Computed values

Compound & Space group & Case & Method & Remark & WF [eV] & measured \\
\hline
(11-20) BiTlSe2 surface & R-3m, No. 166 & 10.8 Å slab & DFT-PBEsol & - & 4.43 & BiTlSe2 (R-3m): work function 4.7 eV ((001) face, 300 K, He I photoemission with sample bias) \\
(11-20) Al2InBSb4 surface & R3m, No. 160 & 6.3 Å slab & DFT (LDA) & - & 4.64 & - \\
(0001) α-Zr surface & P63/mmc, No. 194 & 12.9 Å slab & DFT-PBEsol & - & 4.32 & Zr (P63/mmc): work function 3.95 eV (photoelectric yield) \\
Sc4COCl4 & - & neutral C-on-Cl antisite (site 1 of 2) in a sheet, 20-site supercell & DFT-r2SCAN & doubtful & 4.71 & - \\
HfPdSi & Pnma & (001) surface, 7.6 Å film & HSE03 & doubtful: the step to a band edge, which was taken from another method's bands, may not hold here & 4.01 & - \\
(100) LaGeSn surface & I-4m2, No. 119 & 6.5 Å slab & DFT (LDA) & - & 3.37 & - \\
(010) W7Ti surface & Cmmm, No. 65 & 8.9 Å slab & DFT-r2SCAN & - & 4.83 & - \\
Hf2Te3S3 & - & Se atom occupying a Te lattice site (site 3 of 3) in a sheet, +1% in-plane biaxial strain, 1 in 12 substituted & DFT-PBEsol & - & 4.77 & - \\
orthorhombic InS & Pnnm & (010) surface, 10.7 Å film & DFT-PBEsol & - & 4.36 & - \\
(11-20) AlNbTiC surface & P-3m1, No. 164 & 7.7 Å slab & DFT-PBE & - & 3.38 & - \\
(001) face-centered cubic Ag surface & - & 16.0 Å slab & DFT-r2SCAN & - & 4.21 & work function 4.64 eV (fcc, single crystal, (001) face) \\
(010) NbTaAsP surface & Imm2, No. 44 & 6.9 Å slab & DFT-PBE & - & 4.72 & - \\
(100) Cu5Ni surface & C2/m, No. 12 & 6.1 Å slab & DFT-r2SCAN & - & 4.91 & - \\
(100) Ni2SrGe2 surface & I4/mmm, No. 139 & 6.2 Å slab & DFT-PBE & - & 3.58 & - \\
TiMoN & I41md & (110) surface, 7.4 Å film & DFT-PBEsol & - & 3.56 & - \\
InAl2N2As & P3m1 & (11-20) surface, 8.7 Å film & DFT-PBE & - & 4.34 & - \\
(110) Co3Mn surface & P4/mmm, No. 123 & 3.9 Å slab & DFT-PBEsol & - & 4.88 & - \\
(101) Co2CaAs2 surface & I4/mmm, No. 139 & 7.4 Å slab & DFT (LDA) & - & 4.72 & - \\
(010) PdPtSi2 surface & Pmn21, No. 31 & 11.1 Å slab & DFT-PBE & - & 4.80 & - \\
(0001) dhcp Cu surface & - & 10.5 Å slab & PBE+D4 & - & 4.73 & Cu (Fm-3m): work function 4.7 eV (photoelectric) \\
HfSeTe & P3m1, No. 156 & atomically thin sheet, 2 ML & PBE+D3(BJ) & doubtful & 4.84 & - \\
PdTa2S6 & C2/m, No. 12 & atomically thin sheet, 2 ML & DFT (LDA) & - & 5.82 & - \\
(100) Al4Ba surface & I4/mmm, No. 139 & 13.6 Å slab & DFT-PBEsol & - & 3.49 & - \\
1T-TiSe2 & P-3m1, No. 164 & atomically thin sheet, 1 layer thick & optB86b-vdW & - & 5.45 & - \\